When NbZn2Ga [I4/mmm] is calculated with r2SCAN, the mean atomic volume is 15.6 Å3/atom.
We ran r2SCAN on HfGe [Cmcm] and found that its mean atomic volume is 19.1 Å3/atom.
We ran r²SCAN+rVV10 on Na$_3$H$_3$TeSe$_2$ [P3m1] and found that its mean atomic volume is 20.3 Å3/atom.
We ran r2SCAN on Ni$_4$H$_3$ [I$\bar{4}$2m] and found that its mean atomic volume is 7.3 Å3/atom.
When BaCdSb$_2$ [I4/mmm] is calculated with r2SCAN, the mean atomic volume is 32.5 Å3/atom.
When CuTh$_2$AsN$_2$ [P6$_3$/mmc] is calculated with r2SCAN, the mean atomic volume is 18.1 Å3/atom.
We ran r²SCAN+rVV10 on VO$_2$F [Cc] and found that its mean atomic volume is 11.7 Å3/atom.
When CaBr2 [Pmmn] (no spin) is calculated with r²SCAN+rVV10, the mean atomic volume is 32.0 Å3/atom. In experiments on CaBr2 (Pnnm), the volume is 32.74 Å³/atom (diffraction).
We ran r2SCAN on rhombohedral barium hexafluorostannate (BaSnF6) [R-3, no. 148] and found that its mean atomic volume is 14.6 Å3/atom.
We ran r2SCAN on chalcopyrite AgGaSe$_2$ and found that its mean atomic volume is 24.9 Å3/atom. Experimentally, it has a volume of 24.42 Å³/atom (diffraction).
We ran HSE06 on LaZn$_3$N$_3$ [P6$_3$/m] and found that its mean atomic volume is 14.8 Å3/atom.
We ran PBEsol on SrAlSi [P6$_3$/mmc] and found that its mean atomic volume is 24.1 Å3/atom.
When AuVO$_3$ [C2/m] is calculated with r²SCAN+rVV10, the mean atomic volume is 14.1 Å3/atom.
When Sr$_3$Ca$_2$SnS$_6$ [C2/m] is calculated with r2SCAN, the mean atomic volume is 25.7 Å3/atom.
We ran rev-vdW-DF2 on SnSb$_2$As$_2$ [R$\bar{3}$m] and found that its mean atomic volume is 25.4 Å3/atom.
When LaY2Al2 [Cmmm] is calculated with r2SCAN, the mean atomic volume is 27.6 Å3/atom.